## RbAsBr4 (C2)
LDA results
calculated energy band gap: 2.21 eV

## SnGeSeTe (R3m), +2% biaxial strain in the (10-10) plane, other dimensions held
HSE06 results
calculated energy band gap: 0.64 eV

## La2MoWN6 (R3), in the Lu2MoWN6 lattice
r²SCAN results
calculated energy band gap: 1.17 eV

## NbMo7 (P4/mmm), external pressure of 5 GPa
HSE06 results
calculated energy band gap: 0.00 eV

## CaLu3Se4 (Cmmm)
PBEsol results
calculated energy band gap: 0.00 eV

## SiGe (P-4m2), +1% biaxial strain in the (100) plane
B3LYP results
calculated energy band gap: 1.60 eV
observed: Si0.5Ge0.5 (alloy, amorphous): optical gap = 1.43 eV (film, hydrogenated a-Si,Ge:H, about 50 at.% Ge, magnetron sputtered, Tauc plot)

## W3CrB4 (Imm2), uniaxial strain ∥ [100]: -0.75%
PBEsol results
calculated energy band gap: 0.00 eV

## CoIrGeSi3 (R3m)
HSE12+SOC results
calculated energy band gap: 0.00 eV

## Pb6CdSnSe8 (P2/m), in the Pb6CdSnS8 lattice
HSEsol results
calculated energy band gap: 0.00 eV

## NiAs-type PdTe, +1.12% shear, axes [1-100] and [0001]
vdW-DF2 results
calculated energy band gap: 0.00 eV
observed: unstrained PdTe (NiAs type, P63/mmc): band gap = 0 eV (a metal, no gap)

## InGaS3 (P61), at 3 GPa
HSE06 results
calculated energy band gap: 3.38 eV
observed: InGaS3 (P61) at ambient pressure: band gap = 2.73 eV (imaging spectroscopic ellipsometry)

## ZrSn2S6 (P-3m1), on the lattice of ZrSn2Se6
HSE06+D3(BJ) results
calculated energy band gap: 2.04 eV